Computed values

When Cd5 S1 Te4 [P3m1] is calculated with r2SCAN+rVV10, the formation energy is -0.5 eV per atom.

We ran r2SCAN+rVV10 on PbSn3 [P-4m2] and found that its formation energy is 0.1 eV per atom.

We ran DFT-HSE06 on Ca1 O4 Y2 [Fd-3m] and found that its formation energy is -3.5 eV per atom.

When Hg1 Mg1 S2 [P-4m2] is calculated with DFT-r2SCAN, the formation energy is -0.9 eV per atom.

We ran DFT-r2SCAN on Co1 In8 [P-62m] and found that its formation energy is 0.0 eV per atom.

When anti-Ruddlesden-Popper Sr4Sb2O [I4/mmm] is calculated with r2SCAN+rVV10, the formation energy is -1.8 eV per atom.

When Mg2GaPN4 [Pc] is calculated with r2SCAN+rVV10, the formation energy is -1.1 eV per atom.

When Th2Rh6Be [Fm-3m] is calculated with DFT-r2SCAN, the formation energy is -0.8 eV per atom.

We ran r2SCAN+rVV10 on Mg1 S2 Zn1 [Pna2_1] and found that its formation energy is -1.3 eV per atom.

When F7 Pt1 Y1 [P2_1/c] is calculated with r2SCAN0, the formation energy is -3.0 eV per atom.

When Ge1 O16 Si7 [P3_121] is calculated with DFT-r2SCAN, the formation energy is -2.9 eV per atom.

We ran r2SCAN+U+rVV10 on Li7 O16 W5 [P1] and found that its formation energy is -2.2 eV per atom.

When Br6 Gd1 Rb3 [C2] is calculated with DFT-r2SCAN, the formation energy is -2.1 eV per atom.

We ran r2SCAN+rVV10 on Bi2 Cd1 Sr1 [I4/mmm] and found that its formation energy is -0.6 eV per atom.

We ran r2SCAN+U on Gd1 Mo2 O8 Tl1 [Pbcn] and found that its formation energy is -2.3 eV per atom.

When Na1 Sb1 Sn1 Te3 [P3m1] is calculated with DFT-HSE06, the formation energy is -0.4 eV per atom.

We ran DFT-HSE06 on Fe1 O6 Sb2 [P4_2/mnm] and found that its formation energy is -1.5 eV per atom.

When SrZnSnSe4 [Ama2] is calculated with r2SCAN+rVV10, the formation energy is -1.1 eV per atom.

We ran DFT-HSE06 on Li4Sn3O8 [R-3m] and found that its formation energy is -1.8 eV per atom.

We ran DFT-r2SCAN on zircon-type cerium(IV) silicate and found that its formation energy is -3.3 eV per atom. As measured, it has a formation enthalpy of -1972 kJ/mol, or -3.406 eV/atom (powder, 298 K, oxide melt solution calorimetry).

We ran r2SCAN+U on Ca4 Mn1 O5 [C2/m] and found that its formation energy is -3.0 eV per atom.

When Ga3 Os1 [P4_2/mnm] is calculated with r2SCAN+rVV10, the formation energy is -0.3 eV per atom. In the lab, it shows a formation enthalpy of -110 kJ/mol, or -0.284 eV/atom (298 K, direct synthesis calorimetry).

We ran r2SCAN+rVV10 on SrTi(BO3)2 [R-3] and found that its formation energy is -3.1 eV per atom.

We ran r2SCAN+U on Cu2 Lu1 O4 [I4_1/a] and found that its formation energy is -1.9 eV per atom.

We ran DFT-r2SCAN on Ba2Cd3Bi4 [Cmce] and found that its formation energy is -0.6 eV per atom.

We ran HSE06+D3 on I2 O5 Sc2 Sr3 [I4/mmm] and found that its formation energy is -3.1 eV per atom.

When Ba1 Nb2 O6 Ti2 [P4/mmm] is calculated with DFT-HSE06, the formation energy is -2.7 eV per atom.

We ran DFT-r2SCAN on O2 Zr5 [C2/c] and found that its formation energy is -1.7 eV per atom.

We ran r2SCANh on Sc2 Sr1 Te4 [Pnma] and found that its formation energy is -1.7 eV per atom.

We ran r2SCAN+rVV10 on monoclinic silver antimony sulfide [C2/c] and found that its formation energy is -0.3 eV per atom. In experiments on AgSbS2 (phase not stated), the formation enthalpy is -103 kJ/mol (298 K, EMF).

We ran r2SCAN+rVV10 on YGaTe2 [R-3m] and found that its formation energy is -1.1 eV per atom.

When Ag2 Ge1 S2 Te1 [Imm2] is calculated with r2SCAN+rVV10, the formation energy is -0.2 eV per atom.